DFT (LDA) run on vacancy-ordered double perovskite Rb2SnCl6 (space group Fm-3m) finished: ΔHf = -1.70 eV/atom; vs observed: formation enthalpy -1529 kJ/mol (single crystal, 298 K)
MS-B86bl run on SrMoIr (space group P4/nmm) finished: ΔHf = 0.03 eV/atom
DFT-PBEsol run on ZrPdIn (space group P63/mmc) finished: ΔHf = -0.63 eV/atom
DFT (LDA) run on ZnCu3O4 (space group Pmm2) (remark: doubtful: it includes the strain energy of another functional's geometry) finished: ΔHf = -0.94 eV/atom
MACE-MPA-0 (machine-learned potential) run on YTi2Al6 (space group P6/mmm) finished: ΔHf = -0.29 eV/atom
DFT (r2SCAN) run on CaGe2Al2 (space group P4/nmm) finished: ΔHf = -0.27 eV/atom
AM05 run on YSc3Pd4 (space group P4/mmm) (remark: doubtful: it includes the strain energy of another functional's geometry) finished: ΔHf = -0.85 eV/atom
DFT (r2SCAN) run on KMg4Bi3 (space group R-3m) finished: ΔHf = -0.45 eV/atom
hybrid DFT (HSE06) run on CdPb3Sn2Se4Te2 (space group C2) finished: ΔHf = -0.47 eV/atom
hybrid DFT (HSE06) run on Pd2InAl (space group P4/mmm) finished: ΔHf = -0.89 eV/atom
DFT-PBEsol run on RbGeAs (space group P3m1) finished: ΔHf = -0.28 eV/atom
LAK run on NaNCO (space group R3m) finished: ΔHf = -1.13 eV/atom; vs observed: formation enthalpy -405 kJ/mol (298.15 K, critically evaluated thermochemical data)
PET-OMat-S+D3(BJ) (machine-learned potential) run on Co4P4SeS3 (space group R3) finished: ΔHf = -0.67 eV/atom
RPA@r2SCAN run on LaRhH6 (space group R-3m) finished: ΔHf = -0.42 eV/atom
hybrid DFT (HSE06) run on Zr6Mn2FeRh3 (space group Cmmm) finished: ΔHf = -0.32 eV/atom
DFT-PBEsol run on ScAlSe2O6F2 (space group Pm) finished: ΔHf = -2.11 eV/atom
DFT (r2SCAN) run on NiAl (space group P2_13) finished: ΔHf = -0.64 eV/atom; vs observed: NiAl (B2, Pm-3m): formation enthalpy -120 kJ/mol
SCAN+rVV10 run on Zr4InSiC2 (space group P-6m2) (remark: doubtful: it includes the strain energy of another functional's geometry) finished: ΔHf = -0.87 eV/atom
r2SCAN-L run on CuSbSe (space group Pmn2_1) (remark: doubtful: it includes the strain energy of another functional's geometry) finished: ΔHf = -0.10 eV/atom
DFT (r2SCAN) run on BaInAl (space group I4/mmm) finished: ΔHf = -0.32 eV/atom
DFT-PBEsol run on CsBa2F5 (space group I4/mmm) finished: ΔHf = -3.45 eV/atom
DFT-PBEsol run on CaPd2Zn2 (space group I4/mmm) finished: ΔHf = -0.50 eV/atom
PET-MAD-S 1.6 (machine-learned potential) run on LiCuAl2Te4 (space group I-4) finished: ΔHf = -0.65 eV/atom
r2SCAN+D3(BJ) run on Cu2TaNbO6 (space group C2/m) finished: ΔHf = -2.18 eV/atom
RPA@r2SCAN run on ZrGe3Si2N8 (space group R-3m) finished: ΔHf = -0.42 eV/atom
rev-vdW-DF2 run on BaCaP2As2 (space group P-1) (remark: doubtful: it includes the strain energy of another functional's geometry) finished: ΔHf = -0.73 eV/atom
DFT (r2SCAN) run on TaMoNiPt (space group Pmmm) finished: ΔHf = -0.33 eV/atom
r2SCAN+rVV10 run on FrOsF6 (space group R-3) finished: ΔHf = -2.43 eV/atom
DFT-PBEsol run on Cu2SnS3 (space group Cmc2_1) finished: ΔHf = -0.36 eV/atom; vs observed: Cu2SnS3 (Cc): formation enthalpy -263.8 kJ/mol, or -0.4557 eV/atom (powder, measured enthalpy of 2CuS + SnS reaction)
DFT-PBEsol run on CuAu-type CuGaS2 finished: ΔHf = -0.62 eV/atom
optB88-vdW run on WTi2C3 (space group Cm) (remark: doubtful: it includes the strain energy of another functional's geometry) finished: ΔHf = -0.29 eV/atom
r2SCAN+SOC run on MgAu2Zn (space group P4/mmm) finished: ΔHf = -0.42 eV/atom